Simulation summary

According to rSCAN, ordered MgSe0.75S0.25 (Pm-3m) has an energy relative to the composition-weighted average of MgS and MgSe in their Fm-3m forms of 16.03 meV/atom. At the DFT (LDA) level, a nanosheet of WS2 (P63/mmc) (4 layers) shows a computed bandgap energy of 1.00 eV. Experiment gives WS2 (P63/mmc) a band gap of 2.21 eV (few layers, 2 layers, 300 K, localized electric force microscopy). According to LAK, cubic SrTiO3 (Pm-3m) has a volume of 12.3 Å³/atom. Experiment gives SrTiO3 (Pm-3m) a volume of 11.85 Å³/atom (diffraction). At the BLYP level, a neutral Si-on-Ge antisite (site 4 of 10) in Ge5Si3 (Cm) (32-atom cell, Ge-rich) (remark: doubtful: it includes the strain energy of another functional's geometry) shows a defect formation energy of -0.24 eV. At the DFT (r2SCAN) level, the W2MoGe2Si4(100) surface (Fmm2) (6.9 Å film) shows a computed bandgap energy of 0.00 eV. At the DFT (LDA) level, the Ru5Si3(100) surface (Pbam) (5.2 Å film) shows a work function of 4.67 eV. At the DFT-PBEsol level, a (001) film of W (about 14 Å thick, with Mo for the outermost W) shows a work function of 3.98 eV. According to PET-OMat-S (machine-learned potential), Ag5Bi (R32) has an E_form of 0.06 eV atom⁻¹.